With r²SCAN+SOC, we obtain for a neutral Mo-on-W antisite in NbWMo2 [P4/mmm] (32-atom cell, from the pure elements) (remark: doubtful: it includes the strain energy of another functional's geometry) an E_form of 0.0 eV. With HSE06, we obtain for CuIn2AsTe2 [#119] a calculated band gap Eg of 0.6 eV. Calculations on Au_Pt^{×} (next to 2 Au and 10 Pt) in Pt3Au [#47] (32-atom simulation cell, Pt-rich chemical potentials) with r²SCAN yield an E_form of -0.1 eV. With HSE12s+SOC, we obtain for a slab model of the (001) surface of LaAlGe2 (roughly 7 angstroms thick, using the ordered phase's crystallographic axes) (remark: doubtful: this k-mesh is coarse for a metal) an E_vac − EF of 3.7 eV. With PBEsol, we obtain for Fe_Au^{×} in Sc2FeAu [#123] (32 atoms per supercell, pure elements as reference) an E_form of 2.1 eV. With r²SCAN, we obtain for the (100) facet of ScRuPtSn [#119] (t_film = 8.6 Å) a calculated band gap Eg of 0.0 eV. Calculations on Ga_Zn^{×} in ScZnGa5 [#123] (28 atoms per supercell, pure elements as reference) with SevenNet-l3i5 (machine-learned potential) yield an E_form of 0.2 eV. With PET-OMAD-S (machine-learned potential), we obtain for RhAuCuZn [#216] a lowest zone-center optical phonon frequency (negative if imaginary) of 135.0 1/cm. With EAM (force field), we obtain for Ni7PdAu6Al2 [C2] a polycrystalline shear wave velocity of 1.713 km s⁻¹ and a ΘD (elastic) of 236.5 K. With SevenNet-l3i5 (machine-learned potential), we obtain for a neutral P vacancy in Ti4C2SbP [P-6m2] (32-atom cell, from the pure elements) an E_form of 1.9 eV. Calculations on V_Si^{×} (next to 4 Mo, 5 Si and 1 W) in HfWMo2Si8 [#65] (24 atoms per supercell, pure elements as reference) with BLYP (remark: doubtful: it includes the strain energy of another functional's geometry) yield an E_form of 1.5 eV. Experimentally, Cu3SbS4 (I-42m) has a formation enthalpy of -248 kJ/mol, or -0.321 eV/atom (powder, 298 K, EMF). With PET-OMAD-S (machine-learned potential), we obtain for Cu3SbS4 [#215] an E_f of -0.3 eV atom⁻¹.